First-principles data

1. ordered Hg₀.₅Zn₀.₅Te [R3m, No. 160], (0001) biaxial strain, ε∥ = +3%, ε⊥ = 0: Stillinger-Weber (force field) (remark: without LO-TO splitting) top zone-centre optical mode 250 cm^-1
2. Hg2SSe [P3m1]: DFT (PBEsol) (remark: without LO-TO splitting) top zone-centre optical mode 243 cm^-1
3. ordered W₀.₅Mo₀.₅SeTe [P-6m2, No. 187]: optB88-vdW (remark: without LO-TO splitting) top zone-centre optical mode 318 cm^-1
4. defect chalcopyrite mercury indium selenide: DFT (PBE) (remark: without LO-TO splitting) top zone-centre optical mode 201 cm^-1
5. sodium arsenide [P6₃/mmc, No. 194], at the lattice parameters of Na₃Sb: DFT (PBEsol) (remark: without LO-TO splitting) top zone-centre optical mode 169 cm^-1
6. FeCoPdAu [Pmmm, No. 47]: EAM (force field) (remark: without LO-TO splitting) top zone-centre optical mode 229 cm^-1
7. In₂GaP₂Bi [P3m1, No. 156]: DFT-LDA (remark: without LO-TO splitting) top zone-centre optical mode 346 cm^-1
8. strontium aluminum tantalate [R-3, No. 148]: DFT (PBEsol) (remark: without LO-TO splitting) top zone-centre optical mode 858 cm^-1
9. Sn₃SSeTe [P3m1, No. 156]: SevenNet-l3i5 (machine-learned potential) (remark: without LO-TO splitting) top zone-centre optical mode 189 cm^-1
10. wurtzite gallium arsenide [P6₃mc, No. 186], (0001) biaxial strain, ε∥ = +2.4%, ε⊥ = 0: GFN1-xTB (tight binding) (remark: without LO-TO splitting) top zone-centre optical mode 199 cm^-1 [measured: GaAs (P63mc): highest zone-centre phonon = 267 cm⁻¹ (nanostructure, Raman scattering at room temperature)]
11. GeNbAsO6 [P312]: MACE-MPA-0 (machine-learned potential) (remark: without LO-TO splitting) top zone-centre optical mode 667 cm^-1
12. ordered Ga₀.₅Al₀.₅Sb [C2/m, No. 12]: DFT-LDA (remark: without LO-TO splitting) top zone-centre optical mode 258 cm^-1
13. wurtzite gallium nitride: DFT (r2SCAN) (remark: without LO-TO splitting) top zone-centre optical mode 695 cm^-1 [measured: highest zone-centre phonon = 692 cm⁻¹ (300 K, inelastic x-ray scattering)]
14. germanium-I: DFT (PBE) (remark: without LO-TO splitting) top zone-centre optical mode 275 cm^-1 [measured: highest zone-centre phonon = 300.7 cm⁻¹ (diamond, single crystal, 298 K, Raman scattering)]
15. In₂AsF [P4/nmm, No. 129]: SevenNet-l3i5 (machine-learned potential) (remark: without LO-TO splitting) top zone-centre optical mode 189 cm^-1
16. HgZn₂S₃ [P3m1, No. 156]: PET-MAD-S 1.6 (machine-learned potential) (remark: without LO-TO splitting) top zone-centre optical mode 338 cm^-1